First-principles data

The (111) surface of Ni [Fm-3m] (17.8 Å film) was studied in GGA-PBE (remark: doubtful: it includes the strain energy of another functional's geometry), where its surface energy equals 1.9 J/m2. When Ni (Fm-3m) is measured, the mean surface energy is 1.82 J/m².
Within r²SCAN, a sheet of CrI3 is found to have a largest spin moment on one atom of 2.998 μB.
zinc-blende GaP [F-43m] was studied in PET-MAD-S 1.6+D3(BJ) (machine-learned potential), where its bulk modulus equals 81 GPa. Experiment gives GaP (F-43m) a bulk modulus of 89 GPa (cubic).
GeN2OTi [Cc] was studied in MACE-MPA-0+D3(BJ) (machine-learned potential), where its volume equals 15 Å³/atom.
P_N in NZr [P63/mmc] (25% P substitution) was studied in GGA-PBEsol, where its density of states within about 0.4 eV of the Fermi level equals 0.238 states/eV per atom.
Neutral V_B (site 2 of 2) in B4ReRu [P-6m2] (24-atom supercell, referenced to the pure elements) was studied in GGA-PBEsol, where its formation energy equals 2.7 eV.
Within GGA-PBEsol, TaWMo2N4 [P2/m] is found to have a density of states within about 0.4 eV of the Fermi level of 0.424 states/eV per atom.
AuCu4 [R-3m] was studied in EAM (force field), where its volume equals 13 Å³/atom.
Within LDA, Al2GaLi3S6 [C2] is found to have a mean electron effective mass of 0.24 m_e.
Neutral V_N in Be2BrN2Y [P-6m2] (periodic cell with 24 atoms) was studied in GGA-PBE (remark: doubtful), where its density of states within about 0.4 eV of the Fermi level equals 0.283 states/eV per atom.
the (010) B27 BFe surface (7.4 Å slab) was studied in GGA-PBE, where its mean distance to the nearest neighbour equals 1.932 Å, its distance between the film's outermost nuclei equals 5.819 Å and its shortest distance between two atoms equals 1.765 Å.
Ag_Na in ilmenite BiNaO3 (on 1 of 6 sublattice sites) was studied in r²SCAN, where its computed gap between filled and empty levels equals 0.133 eV.
Within GGA-PBE, the (0001) β-Ge3N4 surface [P63/m] (4.6 Å slab) (remark: doubtful: it includes the strain energy of another functional's geometry) is found to have a surface energy of 2.0 J/m2.
Within GGA-PBE, the (110) surface of PbGe [F-43m] (11.4 Å film) is found to have a computed band gap of 0.0 eV.
LaNbO4 [I41/a] was studied in HSE06@PBE, where its computed smallest direct gap equals 6.242 eV. In experiments on LaNbO4 (C2/c), the optical gap is 4.35 eV (from a fit that allows for excitons, at an unstated temperature, by diffuse reflectance, on a powder).
A sheet of CdI2-type GeI2 (2 layers thick) was studied in GGA-PBE, where its ionization energy equals 5.8 eV.